First-principles data

Calculations on φ-AgIn2 (No. 140) (under biaxial strain of -4.5% in the (110) plane, other dimensions fixed) with DFT (PBEsol) yield a density of states within about 0.2 eV of the Fermi level of 0.358 states/eV per atom, an energy relative to the unstrained cell of 44.03 meV/atom and a mean in-plane stress, positive in tension of -8.326 GPa.
With DFT (PBEsol), we obtain for WNi4 (No. 166) (remark: without LO-TO splitting) a highest zone-center phonon of 290 cm-1.
With rVV10, we obtain for SnBi2Te4 (No. 166) a volume of 35 Å³/atom.
Calculations on La2YTi (No. 47) (fixed La2YSc cell) with AM05 (remark: doubtful: it relaxed to a cell whose proportions differ from the given one's by over 8%) yield a density of states within about 0.2 eV of the Fermi level of 1.490 states/eV per atom and a mean Fermi velocity of 2.458 10⁵ m/s.
Calculations on RbPbSbBr6 (No. 149) with DFT-LDA (remark: doubtful: it relaxed to a cell whose proportions differ from the given one's by over 8%) yield a hole mass (harmonic mean over directions) of 1.776 m_e.
Calculations on LaZn (Imma) with r2SCAN meta-GGA yield a volume of 25 Å³/atom. Experimentally, LaZn (Pm-3m) has a volume of 26.37 Å³/atom (diffraction).
With DFT (PBEsol), we obtain for Ga4TeS3Se2 (Cm) an electron effective mass of 0.46 m_e.
Calculations on B4P2AsSb (No. 25) (under 5 GPa pressure) with HSE06 hybrid DFT yield a calculated smallest direct gap of 1.421 eV.